Task: estimate the AM05 result for Cs3BiSbBr9 (space group P3m1) (remark: doubtful: it includes the strain energy of another functional's geometry).
Answer: formation energy per atom -1.27 eV per atom

Q: What does PET-OMat-S (machine-learned potential) give for ordered W0.6Mo0.4 (space group C2/m)?
A: The formation energy per atom is -0.01 eV per atom.

Task: estimate the GGA-PBEsol result for a sheet of W3Te2S4.
Answer: formation energy per atom -0.63 eV per atom

Task: estimate the optB88-vdW result for AgPtAu (space group C2/c) (remark: doubtful: it includes the strain energy of another functional's geometry).
Answer: formation energy per atom 0.00 eV per atom

Q: What does LDA give for a 2D sheet of Bi2InSbTe6 (space group Cm) (thickness 1 layer) (remark: doubtful: it includes the strain energy of another functional's geometry)?
A: The formation energy per atom is -0.13 eV per atom.

Task: estimate the RPBE result for RuCo2Ni2 (space group R-3m) (remark: doubtful: it includes the strain energy of another functional's geometry).
Answer: formation energy per atom 0.10 eV per atom

Q: What does GGA-PBE give for Y3NbO7 (space group Cmcm)?
A: The formation energy per atom is -3.34 eV per atom.

Task: estimate the r²SCAN result for AgInW2O8 (space group P2/c).
Answer: formation energy per atom -1.99 eV per atom

Task: estimate the SevenNet-0 (machine-learned potential) result for FePdSn2Pb2 (space group C2).
Answer: formation energy per atom -0.04 eV per atom

Task: estimate the LDA result for zirconium(IV) telluride (space group P-3m1) (remark: doubtful: it includes the strain energy of another functional's geometry).
Answer: formation energy per atom -0.90 eV per atom
Measurements on it find a formation enthalpy of -294.1 kJ/mol (powder, 298.15 K, fluorine combustion calorimetry).

Q: What does r²SCAN give for In4GaSb2As3 (space group Cm)?
A: The formation energy per atom is -0.31 eV per atom.

Task: estimate the r²SCAN result for MoSi7C8 (space group R3m).
Answer: formation energy per atom -0.21 eV per atom

Task: estimate the GGA-PBEsol result for BZO (space group I4/mcm).
Answer: formation energy per atom -3.43 eV per atom
In the lab, BaZrO3 (Pm-3m) shows a formation enthalpy of -1779.4 kJ/mol, or -3.6884 eV/atom.

Q: What does rev-vdW-DF2 give for InGaSSe (space group R3m) (remark: doubtful: it includes the strain energy of another functional's geometry)?
A: The formation energy per atom is -0.56 eV per atom.

Q: What does r²SCAN+rVV10 give for Li8Se3SO16 (space group P1) (remark: doubtful: it includes the strain energy of another functional's geometry)?
A: The formation energy per atom is -1.75 eV per atom.

Q: What does GGA-PBE give for InAlAsBi (space group R3m)?
A: The formation energy per atom is -0.12 eV per atom.

Task: estimate the r²SCAN+rVV10 result for In6Se5S (space group Cm) (remark: doubtful: it includes the strain energy of another functional's geometry).
Answer: formation energy per atom -0.67 eV per atom

Task: estimate the MACE-MPA-0+D3(BJ) (machine-learned potential) result for Y6Sc4InGaN12 (space group C2/m).
Answer: formation energy per atom -1.55 eV per atom

Q: What does LDA give for a sheet of Ta3Te2S4 (remark: doubtful: it includes the strain energy of another functional's geometry)?
A: The formation energy per atom is -0.84 eV per atom.

Task: estimate the PET-MAD-S 1.6 (machine-learned potential) result for LiAg2Ga (space group Fm-3m).
Answer: formation energy per atom -0.20 eV per atom

Q: What does SevenNet-0 (machine-learned potential) give for Ba3Cd2Sb4 (space group C2/m)?
A: The formation energy per atom is -0.82 eV per atom.

Q: What does PET-MAD-S 1.6+D3(BJ) (machine-learned potential) give for a 2D sheet of Sb2SeTe2 (space group R3m) (thickness 1 layer)?
A: The formation energy per atom is -0.11 eV per atom.

Q: What does GGA-PBEsol give for Mn3Co2Ni7 (space group P2/m)?
A: The formation energy per atom is -0.04 eV per atom.

Q: What does SCAN give for alpha-Si3N4 (space group P31c) (remark: doubtful: it includes the strain energy of another functional's geometry)?
A: The formation energy per atom is -1.34 eV per atom.
In the lab, it shows a formation enthalpy of -828.9 kJ/mol, or -1.227 eV/atom (α).

Q: What does PBE+D4 give for Al4B4N4As3P (space group P-6m2) (remark: doubtful: it includes the strain energy of another functional's geometry)?
A: The formation energy per atom is -0.28 eV per atom.

Q: What does LDA give for YGaAlN3 (space group P21) (remark: doubtful: it includes the strain energy of another functional's geometry)?
A: The formation energy per atom is -1.37 eV per atom.

Task: estimate the GGA-PBEsol result for Zr2Co2PSb (space group R3m) (remark: doubtful: it includes the strain energy of another functional's geometry).
Answer: formation energy per atom -0.90 eV per atom

Q: What does GGA-PBE give for Ge3Si (space group P63mc) (remark: doubtful: it includes the strain energy of another functional's geometry)?
A: The formation energy per atom is 0.04 eV per atom.

Task: estimate the WC result for MgZnSn4O10 (space group Amm2) (remark: doubtful: it includes the strain energy of another functional's geometry).
Answer: formation energy per atom -1.69 eV per atom

Task: estimate the GGA-PBEsol result for Y2Ga4ScAlN8 (space group P3m1).
Answer: formation energy per atom -0.98 eV per atom

Task: estimate the LDA result for GeScBiTe4 (space group I-4m2).
Answer: formation energy per atom -0.41 eV per atom

Task: estimate the r²SCAN result for Ga2ScAlSe6 (space group R3) (remark: doubtful: it includes the strain energy of another functional's geometry).
Answer: formation energy per atom -0.94 eV per atom